Task: estimate the HSE06 hybrid DFT result for C₂₉H₄ (P1̄, triclinic) (carriers: holes).
Answer: m_h* in the lightest direction (HSE06) 0.06 m₀, largest principal hole effective mass (HSE06) 33.72 m₀, hole density-of-states effective mass (HSE06) 0.52 m₀, assured valence-band density of states effective mass at the HSE06 level 0.52 m₀, hole Fermi surface complexity factor (HSE06) 5.8 and assured hole complexity factor calculated with the HSE06 hybrid functional 5.8

Q: What does r2SCAN meta-GGA give for CuAl2-type Ta2Ni (I4/mcm)?
A: The atomic volume is 15.4 Å3/atom.
Experiment gives it a volume of 15.55 Å³/atom (diffraction).

Q: What does GGA-PBEsol give for U₂Cr₂C₃ (C2/m, monoclinic)?
A: The shear elastic modulus is 160 GPa and the E-modulus is 394 GPa.

Q: What does r²SCAN+rVV10 give for the (100) surface of K2HfReO6 (Fm-3m)?
A: The specific surface energy is 1.29 J m⁻².

Q: What does HSE06 hybrid DFT give for MgCd2ZnAs4 (P21)?
A: The calculated direct gap E_g^dir is 1.16 eV.

Q: What does r2SCAN meta-GGA give for the (001) face of monoclinic Co₄Al₁₃ (C2/m, monoclinic) (without spin polarization)?
A: The specific surface energy is 1.42 J m⁻².

Task: estimate the r2SCAN meta-GGA result for the (111) face of Tl₂Ta₄O₁₁ (C2/c, monoclinic).
Answer: specific surface energy 0.93 J m⁻²

Q: What does GGA-PBEsol give for CaLaWO₄F₃ (Cc, monoclinic)?
A: The E_form is -3.20 eV/atom.

Q: What does r2SCAN meta-GGA give for Zr₂Ru₄SnGe (R3̄m, rhombohedral)?
A: The net magnetic moment μ is 0.00 μ_B/atom.

Q: What does HSE06 hybrid DFT give for ZnIn₂SnO₆ (R3, rhombohedral)?
A: The atomic volume is 12.0 Å3/atom.

Task: estimate the GGA-PBEsol result for Co₂PdSn₄ (R3̄m, rhombohedral).
Answer: E_form -0.20 eV/atom

Q: What does r²SCAN+U give for graftonite Fe₃(PO₄)₂?
A: The bulk modulus is 89 GPa.